DFT results

## lithium indium oxide (R-3m, No. 166), under uniaxial strain of -0.75% in the [0001] direction
PET-OMAD-S (machine-learned potential) results
remark: without LO-TO splitting
highest-frequency Γ mode without LO–TO splitting: 472 cm^-1

## Sc2BiAlO6 (R3, No. 146), [11-20]–[0001] shear strain: +6.75%
MS2 results
effective mass of electrons: 0.87 m₀

## Au4GaAl7 (R3m)
MACE-MPA-0 (machine-learned potential) results
Hill-averaged shear modulus GH: 41.62 GPa
modulus of elasticity (Hill average): 109.9 GPa
elastic tensor component C11: 164.0 GPa
elastic tensor component C12: 74.07 GPa
elastic tensor component C13: 67.52 GPa
elastic tensor component C33: 169.4 GPa

## InAlO3 (R3c)
r²SCAN results
harmonic mean of the directional hole effective masses: 2.735 m₀

## ordered AlP0.75As0.25 (Amm2, No. 38), under uniaxial strain of -1.2% in the [010] direction
rSCAN results
mean atomic volume: 20.9 Å³/atom

## PtAu (R-3m, No. 166)
GGA-PBEsol results
mean atomic volume: 15.9 Å³/atom

## CaAl2SnO6 (R32, No. 155), at 10 GPa
r²SCAN results
remark: doubtful
harmonic mean of the directional hole effective masses: 1.872 m₀

## cubic perovskite potassium cadmium fluoride
PBEsol0 results
calculated lowest direct band-gap energy E_dir: 7.399 eV

## LiFe6SnGe3 (R3m, No. 160), -2.4% biaxial strain parallel to (0001)
GGA-PBE results
DOS within ~0.4 eV of EF: 0.760 states/eV per atom
spin polarization near the Fermi level: -39.91 %
largest on-site spin moment: 1.937 Bohr magnetons
elastic strain energy: 12.87 meV atom⁻¹
mean in-plane stress (negative in compression): -5.824 GPa

## CrSb (P63/mmc), at 10 GPa
r²SCAN results
DOS within ~0.2 eV of EF: 0.428 states/eV per atom
average band velocity magnitude at EF: 5.643 10⁵ m/s
spin polarization near the Fermi level: 29.59 %
largest on-site spin moment: 2.814 Bohr magnetons
lab value: CrSb (P63/mmc) at ambient pressure: ordered moment 2.7 μB (for Cr, 298 K, neutron diffraction)

## Ag2PbSiO4 (P-3m1), at 4 GPa
MACE-MPA-0 (machine-learned potential) results
mean atomic volume: 14.2 Å³/atom

## Ti4NbN5 (R-3m, No. 166), under uniaxial strain of -1.5% in the [0001] direction
DFT-LDA results
DOS within ~0.2 eV of EF: 0.378 states/eV per atom
elastic strain energy: 2.890 meV atom⁻¹
uniaxial stress (tension positive): -6.091 GPa

## ZrTa2C3 (C2/m, No. 12), atomic ordering with C2/m symmetry
r²SCAN results
DOS within ~0.4 eV of EF: 0.272 states/eV per atom

## murashkoite (iron monophosphide), -1.5% equibiaxial strain in (001), other strain components zero
PET-OMat-S (machine-learned potential) results
elastic strain energy: 7.776 meV atom⁻¹
mean in-plane stress (negative in compression): -7.645 GPa

## anti-NiAs-type niobium nitride
GGA-PBEsol results
DOS within ~0.2 eV of EF: 0.200 states/eV per atom
average band velocity magnitude at EF: 4.761 10⁵ m/s

## ordered PtGe0.25Si0.75 (Pm, No. 6)
MACE-MPA-0 (machine-learned potential) results
min. optical phonon freq. at Γ (imag. as negative): 21.74 cm^-1

## CoPdPAs (Pmm2, No. 25)
r²SCAN results
remark: doubtful: two programs disagree under PBEsol
lattice parameter a: 3.447 Å
lattice parameter b: 5.508 Å
c-axis lattice parameter: 6.111 Å

## magnesium chloride (Fm-3m, No. 225)
DFT-LDA results
calculated band gap: 3.09 eV
lab value: MgCl2 (R-3m): band gap 9.2 eV

## ordered Sn0.125Si0.375Ge0.5 (P3m1, No. 156), -1% biaxial strain parallel to (11-20)
GGA-PBEsol results
out-of-plane strain normal to (11-20): 0.593 %

## Lu3La3Ga2O10 (Fmm2, No. 42)
MACE-MPA-0 (machine-learned potential) results
heat of formation: -2.92 eV atom⁻¹

## antifluorite potassium sulfide
MACE-MPA-0 (machine-learned potential) results
mean atomic volume: 34.9 Å³/atom
lab value: volume 33.65 Å³/atom (diffraction)

## PbCdI4 (P3m1, No. 156)
PBE+D3(BJ) results
effective mass of electrons: 0.51 m₀

## indium suboxide (Pn-3m, No. 224)
GGA-PBEsol results
ρ_calc: 6.478 g/cm^3
avg. NN distance rNN: 2.170 Å
lattice parameter a: 5.012 Å
⟨dNN⟩ (In site, 2-fold coordination): 2.170 Å
lab value: In2O (phase not stated): density 6.99 g/cm³

## MgHg2O3 (Cmc2_1, No. 36)
AM05 results
calculated band gap: 0.00 eV

## HfNb2N3 (P4/mmm, No. 123)
r²SCAN results
DOS within ~0.4 eV of EF: 0.435 states/eV per atom

## In2NP (P3m1, No. 156)
DFT-LDA results
DOS within ~0.2 eV of EF: 0.127 states/eV per atom

## Ge3SSeTe (P3m1)
B3LYP results
calculated lowest direct band-gap energy E_dir: 1.613 eV

## high-temperature trivanadium pentoxide (C2/c, No. 15), -3% equibiaxial strain in (001), other strain components zero
DFT-LDA results
net magnetization: 0.46 μB/atom

## PtAuNi2Si2 (P3m1), -0.5% biaxial strain in the (0001) plane
PET-OMAD-S (machine-learned potential) results
elastic strain energy: 0.508 meV atom⁻¹
mean in-plane stress (negative in compression): -1.200 GPa

## ordered AlSe0.5S0.5 (R3m, No. 160)
PBE+D3(BJ) results
min. optical phonon freq. at Γ (imag. as negative): 73.75 cm^-1
average high-frequency dielectric constant: 6.412
n_avg (long-wavelength limit, mean over directions): 2.532
birefringence n∥ − n⊥ relative to the optic axis: -0.320

## Pb2ZrTiO6 (P4mm), -1.2% biaxial strain in the (001) plane
DFT-LDA results
effective mass of electrons: 0.81 m₀

## NbSiC2 (R3m, No. 160)
r²SCAN results
DOS within ~0.2 eV of EF: 0.442 states/eV per atom
average band velocity magnitude at EF: 3.415 10⁵ m/s